First-principles data

The Pb_Mo defect (site 2 of 4) in tetragonal W3Mo5 (space group P4mm, tetragonal) (1 in every 20 substituted) was studied in GGA-PBEsol, where its energy of substitution equals 2.59 eV.

tetragonal CrNi2 (001) (space group I4/mmm, tetragonal) (film thickness 16.0 Å) was studied in r²SCAN, where its calculated VBM–CBM gap equals 0.00 eV.

Within DFT-LDA, monoclinic Mn3Fe4 (100) (space group C2/m, monoclinic) (film thickness 8.0 Å) (remark: doubtful: it includes the strain energy of another functional's geometry) is found to have a surface energy of 3.95 J/m².

Within r²SCAN, tetragonal Y5CuGa4 (110) (space group P4/mmm, tetragonal) (film thickness 4.9 Å) is found to have an average nearest-neighbor distance of 2.943 Å, a geometric slab thickness excluding atomic radii of 3.040 Å and a closest atom–atom distance of 2.710 Å.

The Sb_Sn defect in rhombohedral SnGeSi3 (space group R-3m, rhombohedral) (1 in every 6 substituted) was studied in r²SCAN, where its energy of substitution equals 0.61 eV.

The neutral Ge_Mg defect (14-fold site) in tetragonal Mg2Rh4SnGe (space group P4/mmm, tetragonal) (supercell size: 32 atoms, reference: pure elements) was studied in GGA-PBEsol, where its defect formation enthalpy ΔHf equals 1.04 eV.

A neutral Al-on-As antisite in Ga3AlAs2Sb2 (space group Cmm2) (32-atom cell) was studied in DD-RSH-CAM, where its total spin magnetic moment of the cell equals 0.000 Bohr magnetons and its maximum local spin moment equals 0.006 Bohr magnetons.

Te substituting for Se (next to 1 Cu and 1 Nb) in KCu2NbSe4 (space group Pm) (1 in 16) was studied in r2SCAN+D3(BJ), where its energy of substitution equals 0.68 eV.

The neutral C_i defect in trigonal Hf5NbAl2C4 (space group P3m1, trigonal) (36-atom supercell) was studied in rSCAN, where its average DOS within approximately ±0.4 eV of the Fermi level equals 0.261 states/eV per atom.

Within DFT-LDA, trigonal Nb3MoCo8 (space group P3m1, trigonal) is found to have an average DOS within approximately ±0.4 eV of the Fermi level of 1.657 states/eV per atom, a spin polarization near the Fermi level of -5.22 % and a maximum local spin moment of 0.612 Bohr magnetons.

Within HSE, the Nb_Cu defect in tetragonal CuPN2 (space group I-42d, tetragonal) (1 in every 10 substituted) is found to have a calculated maximum gap around the Fermi energy of 1.455 eV, a calculated electronic gap between occupied and empty levels of 0.708 eV, a total spin magnetic moment of the cell of 4 Bohr magnetons and a maximum local spin moment of 1.774 Bohr magnetons.

Within r²SCAN, tetragonal Ir4Rh (110) (space group I4/m, tetragonal) (film thickness 4.3 Å) is found to have a surface energy of 3.41 J/m².

PtNi2Ga (space group I-4m2) was studied in PET-OMat-S (machine-learned potential), where its minimum optical phonon frequency ω_min at the Γ point (imaginary modes negative) equals 124.9 cm-1.

Within HSE, IrRh4Cu2 (space group Imm2) is found to have a calculated VBM–CBM gap of 0.00 eV.

Within BEEF-vdW, rhombohedral CoCu6 (0001) (space group R-3m, rhombohedral) (film thickness 14.4 Å) is found to have a calculated VBM–CBM gap of 0.00 eV.

Within r2SCAN+D3(BJ), monoclinic Y2RhSi2 (010) (space group C2/m, monoclinic) (film thickness 6.3 Å) is found to have an average DOS within approximately ±0.2 eV of the Fermi level of 0.749 states/eV per atom.

Within r²SCAN, tetragonal HfTiMoNi (110) (space group P4mm, tetragonal) (film thickness 4.5 Å) is found to have an average nearest-neighbor distance of 2.450 Å, a geometric slab thickness excluding atomic radii of 2.315 Å and a closest atom–atom distance of 2.398 Å.

The neutral V_Rb defect (6-fold site) in trigonal Rb3NaRu2O8 (space group P-3m1, trigonal) (supercell size: 42 atoms, reference: pure elements) was studied in GGA-PBEsol, where its defect formation enthalpy ΔHf equals 3.03 eV.

Within r2SCAN+SOC, tetragonal PtCu4 (110) (space group I4/mmm, tetragonal) (film thickness 7.7 Å) is found to have a work function of 4.93 eV.

Within HSE, the Pb_Mg defect (next to 9 In and 3 Mg) in hexagonal Mg4In3 (space group P63/m, hexagonal) (1 in every 16 substituted) is found to have an average DOS within approximately ±0.4 eV of the Fermi level of 0.393 states/eV per atom.

monoclinic Hf5TiN6 (space group P2/m, monoclinic) was studied in r²SCAN, where its length of lattice vector a equals 5.497 Å, its b lattice parameter equals 3.179 Å and its lattice parameter c equals 7.754 Å.

Within HISS, the (11-20) surface of EuAuAs (space group P63/mmc) (4.4 Å film) (remark: doubtful) is found to have a calculated VBM–CBM gap of 1.05 eV. In experiments on bulk EuAuAs (P63/mmc), the band gap is 0 eV (metallic, no gap).

Within r2SCAN+rVV10, Pb substituting for Au (site 2 of 2) in TlAu3O6 (space group C2/m) (1 in 9) is found to have a total spin magnetic moment of the cell of 1 Bohr magnetons and a maximum local spin moment of 0.205 Bohr magnetons.

The neutral Vac_V defect (14-fold site) in rhombohedral V8W5 (space group R-3m, rhombohedral) (52-atom supercell) was studied in r²SCAN, where its greatest distance moved by any host atom equals 1.134 Å.

monoclinic WSeS (tungsten sulfoselenide) (space group Cm, monoclinic) was studied in HSE06+D3(BJ), where its calculated VBM–CBM gap equals 1.56 eV. As measured, WSeS (P3m1) has an optical gap of 1.89 eV (film, 1 layer, 4 K, reflectance contrast and photoluminescence).

The (010) surface of Pd6AuZn2 (space group Fmmm) (10.9 Å film) was studied in HSE, where its work function equals 4.87 eV.

The Te_Se defect (next to 3 Bi) in trigonal Ba2Bi2Se5 (space group P-3m1, trigonal) (1 in every 20 substituted) was studied in r2SCAN+D3(BJ), where its length of lattice vector a equals 4.390 Å, its lattice parameter c equals 17.37 Å, its average of the 3 shortest interatomic distances from the doping site equals 3.072 Å and its volume change per atom equals 1.071 %.

Within r²SCAN, the Ge_Si defect (site 1 of 2) in trigonal MgRh2Zn3Si2 (space group P3m1, trigonal) (1 in every 8 substituted) is found to have an average DOS within approximately ±0.4 eV of the Fermi level of 0.195 states/eV per atom.

Pd substituting for Te (3-fold site) in beta-As2Te3 (space group R-3m) (1 in 21) was studied in PBEsol+DMFT, where its highest long-lived on-site d-electron moment in the paramagnetic (PM) phase equals 0.003 Bohr magnetons and its largest instantaneous d-shell moment m_inst equals 0.703 Bohr magnetons.

orthorhombic La2Cu4As3P (space group Amm2, orthorhombic) was studied in r²SCAN, where its calculated VBM–CBM gap equals 0.00 eV.

triclinic K4In4As3P (space group P1, triclinic) was studied in HSE, where its calculated VBM–CBM gap equals 0.90 eV.

Within HSE, tetragonal Cs3H2F (110) (space group I4/mmm, tetragonal) (film thickness 12.2 Å) is found to have a surface energy of 0.09 J/m².